Pb2YRuO6 (C2/m)
functional: HSE06
calculated bandgap: 1.48 eV

orthorhombic Li$_{2}$PtS$_{2}$ (Immm)
functional: HSE06
calculated bandgap: 2.09 eV

orthorhombic Ag$_{4}$Ba$_{4}$K$_{2}$Li$_{2}$Po$_{3}$Te$_{9}$ (Pmm2)
functional: r2SCAN+rVV10
calculated bandgap: 0.00 eV

monoclinic O$_{9}$P$_{3}$Sc (Cc)
functional: r2SCAN
calculated bandgap: 5.82 eV

YCuZnAsP (P3m1)
functional: HSE06
calculated bandgap: 0.42 eV

2H-MoS$_{2}$
functional: HSE06
calculated bandgap: 1.44 eV

trigonal Ge$_{3}$S$_{2}$Tl$_{3}$ (P$\bar{3}$m1)
functional: r2SCAN+rVV10
calculated bandgap: 0.20 eV

tetragonal N$_{3}$Zr$_{4}$ (P4/mmm)
functional: PBEsol
calculated bandgap: 0.00 eV

KTlIn2Se4 (I422)
functional: HSE06
calculated bandgap: 2.84 eV

monoclinic Cs$_{2}$MgSnTe$_{4}$ (C2/c)
functional: HSE06
calculated bandgap: 1.42 eV

CaGa2O4 (Pnma)
functional: HSE06
calculated bandgap: 4.65 eV

Zn4GeTe5 (P3m1)
functional: r2SCAN+rVV10
calculated bandgap: 1.29 eV

trigonal Al$_{4}$Be$_{6}$C$_{11}$N$_{4}$Si$_{8}$ (P3m1)
functional: r2SCAN+rVV10
calculated bandgap: 1.66 eV

triclinic As$_{5}$Cd$_{2}$GaSeSi$_{2}$Zn (P1)
functional: HSEsol
calculated bandgap: 1.79 eV

rhombohedral Gd$_{7}$O$_{48}$ScW$_{12}$ (R3)
functional: HSE06
calculated bandgap: 6.19 eV

monoclinic B$_{3}$BiO$_{6}$ (P2$_{1}$)
functional: HSE06
calculated bandgap: 5.52 eV
measured: B3BiO6 (C2): band gap 4.55 eV (single crystal)

trigonal AlGa$_{3}$Se$_{4}$ (P3m1)
functional: HSE06
calculated bandgap: 2.06 eV

In3GaP4 (I-42m)
functional: HSE06
calculated bandgap: 1.62 eV
measured: In0.75Ga0.25P (P63mc): band gap 1.6 eV (nanostructure, 10 K, photoluminescence assigned to band-to-band emission)

cubic HfN$_{4}$Sc$_{3}$ (Pm$\bar{3}$m)
functional: r2SCAN
calculated bandgap: 0.00 eV

monoclinic Cd$_{4}$P$_{3}$Sb (Pc)
functional: HSE06
calculated bandgap: 0.87 eV

tetragonal BiLa$_{3}$O$_{4}$TeTh (P4mm)
functional: HSE06
calculated bandgap: 0.99 eV

SmHgW2O8 (P-1)
functional: DD-r2SCANH
remark: 4f levels left out
calculated bandgap: 4.81 eV

orthorhombic Al$_{2}$GeMgN$_{4}$ (Pmn2$_{1}$)
functional: HSE06
calculated bandgap: 4.87 eV

rhombohedral F$_{6}$Li$_{3}$Tl (R3)
functional: HSE06
calculated bandgap: 5.19 eV